When SnGe₂Se₂Te (Immm) is calculated with MACE-MPA-0 (machine-learned potential), the lowest optical phonon at the zone centre (negative if imaginary) is -93.61 cm⁻¹.
We ran MACE-MPA-0 (machine-learned potential) on AuLi₇O₄ (R3̄m) and found that its lowest optical phonon at the zone centre (negative if imaginary) is -116.2 cm⁻¹.
We ran r²SCAN on SiWSe₅ (I4mm) and found that its density of states within about 0.2 eV of the Fermi level is 0.388 states/eV per atom.
Measurements on InGaO3 (β-Ga2O3 type, C2/m) at ambient pressure find a band gap of 3.3 eV (approximate). When InGaO₃ (I4/mcm) (at p = 5 GPa) is calculated with HSE06@PBE, the theoretical band gap is 1.91 eV.
When LiCuV3O7 (P21/m) is calculated with PBE+U, the magnetic moment is 0.25 μB/atom.
We ran PBE on BaCaZr₂O₆ (Fm3̄m) and found that its volume is 14.7 Å³/atom.
We ran PBE+U on CoV₂O₅ (Cc) and found that its largest spin moment on one atom is 2.680 μB.
When B2 LiAu is calculated with WC, the density of states within about 0.2 eV of the Fermi level is 0.249 states/eV per atom.
Experimentally, NaO (P-62m) has a volume of 12.48 Å³/atom (diffraction). When NaO (P6̄2m) is calculated with LAK, the volume is 11.8 Å³/atom.
We ran HSE03 on SrPbTi₂O₆ (P4/mmm) and found that its theoretical smallest direct gap is 2.537 eV.
When Pb₂HfTiO₆ (P4mm) is calculated with HSEsol, the theoretical band gap is 3.70 eV.
We ran PBE on SrTiO₃ (Amm2) (uniaxial [001] strain of +3%) and found that its longest distance from Sr to its first shell of neighbours is 3.120 Å and its mean transverse strain is -0.417 %.
We ran rSCAN on La2ScAlO6 (P-6m2) (remark: doubtful: it includes the strain energy of another functional's geometry) and found that its formation energy is -3.60 eV/atom.
In the lab, unstrained LaCuOSe (P4/nmm) shows a volume of 18.19 Å³/atom (diffraction). We ran MACE-MPA-0+D3(BJ) (machine-learned potential) on LaCuOSe (P4/nmm) (uniaxial [100] strain of +2%) and found that its volume is 17.7 Å³/atom.
When CoNi₃GeSi₃ (Pm) (lattice parameters set to PdNi₃GeSi₃ values) is calculated with r²SCAN, the theoretical band gap is 0.00 eV.
When V₃Mo₂N₅ (R3̄m) is calculated with PBEsol, the formation energy is -0.84 eV/atom.